Calculated properties

Q: What does r2SCAN+rVV10 give for Bi7O5F11 in C2?
A: The calculated least direct gap is 4.53 eV.
In the lab, it shows a band gap of 4.05 eV (UV-vis diffuse reflectance).

Task: estimate the GGA-PBE result for Ni in Fm-3m.
Answer: lattice constant a 3.518 Å
Experiment gives Ni (Fm-3m) a = 3.524 Å (cubic).

Q: What does r2SCAN0 give for GdCd4O(BO3)3 in Cm (remark: in its own antiferromagnetic order)?
A: The net moment is 0.0 μB per atom.

Q: What does PBE+D3 give for CsBiGeS4 in P21/c?
A: The volume is 28 Å³ per atom.
In the lab, it shows a volume of 28.72 Å³/atom (153 K, diffraction).

Q: What does LDA give for BaSi2O5 in Pnma?
A: The calculated least direct gap is 5.00 eV.

Task: estimate the revPBE+D3 result for alpha-PdSn2.
Answer: lattice constant a 6.479 Å and lattice constant c 24.291 Å
Experiment gives it a = 6.492, c = 24.363 Å (tetragonal, powder XRD).

Q: What does r²SCAN give for NaCl-type SrO?
A: The energy of formation is -3.0 eV per atom.
When it is measured, the formation enthalpy is -592 kJ/mol (298 K, Kubaschewski thermochemical tables).

Q: What does r²SCAN give for Sm2Mn3Sb4S12 in C2/m (remark: 4f moments left out)?
A: The spin moment of Mn is 4.25 μB.

Q: What does HSE06+D3 give for chalcopyrite AgAlS2?
A: The volume is 21 Å³ per atom.
In the lab, it shows a volume of 20.80 Å³/atom (diffraction).

Task: estimate the r2SCAN+D4 result for alpha-GeTe.
Answer: calculated band gap 0.6 eV
Measurements on GeTe (R3m) find an optical gap of 0.8 eV (crystalline, approximate absorption edge, probably Burstein-shifted above the true gap).

Task: estimate the optB88-vdW result for LaFe4Sb12 in Im-3.
Answer: net moment 0.1 μB per atom

Q: What does BEEF-vdW, with its ensemble's spread give for Mo5Ge3 in P63/mcm?
A: The energy of formation is 0.0 eV per atom.

Q: What does HSEsol give for FeGe(OH)6 in P1?
A: The calculated least direct gap is 3.41 eV.

Task: estimate the GGA-PBEsol result for ZnB12O14(OH)10 in P21/c.
Answer: energy of formation -2.0 eV per atom

Task: estimate the vdW-DF-cx result for Heusler Co2FeGe in Fm-3m.
Answer: spin moment of Co 1.35 μB and spin moment of Fe 2.79 μB
As measured, it has an ordered moment of 2.56 μB (for Fe, 5 K, powder neutron diffraction).

Task: estimate the revPBE+D3 result for delafossite CuInO2 in R-3m (remark: the highest of several in any direction).
Answer: LO phonon at Γ 686 cm⁻¹

Task: estimate the r2SCAN+D4 result for AlV4S8 in F-43m.
Answer: lattice constant a 9.657 Å
Experiment gives AlV4S8 (F-43m) a = 9.688 Å (single crystal, single-crystal X-ray diffraction).

Task: estimate the LDA result for beta-FeB in Pnma.
Answer: elastic constant C33 582 GPa, elastic constant C44 221 GPa and elastic constant C66 224 GPa

Task: estimate the RPBE result for wurtzite MgTe.
Answer: volume 36 Å³ per atom
Measurements on MgTe (P63mc) find a volume of 32.42 Å³/atom (diffraction).

Task: estimate the QSGW with the vertex result for CdCl2 in R-3m (lattice parameters and atomic positions from r2SCAN+rVV10).
Answer: calculated least direct gap 6.39 eV
As measured, it has a band gap of 6.4 eV (single crystal, near-normal-incidence reflectance).

Task: estimate the vdW-DF2 result for rock salt EuTe in Fm-3m.
Answer: energy of formation -1.7 eV per atom
In experiments on it, the formation enthalpy is -389.9 kJ/mol (rock-salt, 298 K).

Task: estimate the HISS result for BaMnO3 in P63mc (geometry optimized at the r²SCAN+U level).
Answer: calculated least direct gap 4.56 eV

Task: estimate the r²SCAN result for B2 TiNi in Pm-3m.
Answer: spin moment of Ti 0.00 μB and spin moment of Ni 0.00 μB

Q: What does r²SCAN give for delta-TiH2?
A: The lattice constant a is 4.404 Å.
In experiments on TiH2 (Fm-3m), a = 4.424 Å (δ (fcc), hydrogen-saturated, H/M = 2.0, XRD).

Q: What does G₀W₀@r2SCAN give for hexagonal perovskite Ba5Ta4O15 (geometry optimized with r2SCAN)?
A: The calculated band gap is 5.1 eV.
Measurements on it find a band gap of 4.5 eV (powder, diffuse reflectance).

Task: estimate the QSGW result for Tl4PbTe3 in I4/mcm (lattice parameters and atomic positions from r2SCAN+rVV10).
Answer: calculated band gap 0.8 eV
As measured, it has a band gap of 0.19 eV (tetragonal, single crystal, ellipsometry / UV-vis diffuse reflectance).

Task: estimate the optB88-vdW result for Laves phase CsBi2 in Fd-3m.
Answer: volume 39 Å³ per atom

Q: What does r2SCAN+D4 give for MnSiO3 clinopyroxene?
A: The bulk modulus is 81 GPa.
Experiment gives MnSiO3 (P21/c) a bulk modulus of 102 GPa (clinopyroxene P21/c).

Task: estimate the r2SCAN+D4 result for AlB2-type TbB2.
Answer: volume 12 Å³ per atom
Measurements on it find a volume of 12.20 Å³/atom (diffraction).

Task: estimate the B3LYP result for La4FeSb2Se10 in Pbcm.
Answer: spin moment of Fe 3.38 μB

Q: What does B3LYP give for CdCl2-type NiCl2 in R-3m (remark: it relaxed far from the starting structure; in its own antiferromagnetic order)?
A: The net moment is 0.0 μB per atom.

Task: estimate the optB88-vdW result for PrPt2 in Fd-3m.
Answer: volume 20 Å³ per atom
Experimentally, it has a volume of 19.09 Å³/atom (diffraction).